HSE06 hybrid DFT gives CuAg2 (I4/mmm) a volume of 15.9 Å³ per atom. GFN1-xTB (tight binding) predicts that AlP (P4_2/mnm) (-1.5% biaxial strain in the (100) plane) has a volume of 22.2 Å³ per atom. vdW-DF-cx predicts that V2YLaO8 (I-4m2) (at 12 GPa) has a volume of 13.1 Å³ per atom. DFT-LDA predicts that GaSrH5 (P2_1) has a volume of 10.9 Å³ per atom. PET-MAD-S 1.6 (machine-learned potential) predicts that Tl4NaBr3I2 (C2/m) has a volume of 38.0 Å³ per atom. DFT (PBEsol) gives Sn3Ag6AuCu2 (C2/m) a volume of 17.3 Å³ per atom. DFT (PBEsol) gives Ir2ZrHfAs2 (P-4m2) a volume of 18.8 Å³ per atom. SevenNet-l3i5 (machine-learned potential) predicts that IrNb8 (I4/mmm) has a volume of 18.0 Å³ per atom. AM05 predicts that AuMgCsS2 (Cmme) has a volume of 27.2 Å³ per atom. HSE06 hybrid DFT gives Ag2RbH2F (I4/mmm) a volume of 17.5 Å³ per atom. PET-OMat-S (machine-learned potential) gives AuPd4La (Cmmm) a volume of 19.3 Å³ per atom. HSE06 hybrid DFT predicts that Al3GaC2O2 (Fmm2) has a volume of 11.4 Å³ per atom. r2SCAN meta-GGA predicts that Ni7Mn (Fm-3m) (-2.25% biaxial strain in the (001) plane) has a volume of 10.6 Å³ per atom. HISS gives Nb3CrC4 (Pm-3m) a volume of 10.6 Å³ per atom. HSE06+D3(BJ) predicts that β-As2Te3 (R-3m) (-1.6% biaxial strain in the (0001) plane) has a volume of 25.6 Å³ per atom. As measured, unstrained As2Te3 (C2/m) has a volume of 28.45 Å³/atom (diffraction). DFT (PBEsol) gives Mg3ZnO4 (Pm) a volume of 11.9 Å³ per atom. r2SCAN meta-GGA predicts that Ga2RhSc3 (P4/mmm) has a volume of 18.0 Å³ per atom. DFT (PBEsol) gives Sb2Te2O7 (C2/m) a volume of 15.8 Å³ per atom. DFT (PBEsol) predicts that GaB3As2BiSb (Cm) has a volume of 18.6 Å³ per atom. r²SCAN+rVV10 predicts that RhCuMo2 (I4/mmm) has a volume of 13.9 Å³ per atom. HISS gives TlAl2Ir3Mn3Ta3 (Imm2) a volume of 14.5 Å³ per atom. r2SCAN meta-GGA gives GaIn3As4 (Amm2) a volume of 28.5 Å³ per atom. vdW-DF-cx predicts that TiRuAl2 (F-43m) has a volume of 14.4 Å³ per atom. HSE06 hybrid DFT gives Ga2Au2CaSr (P-3m1) a volume of 23.6 Å³ per atom.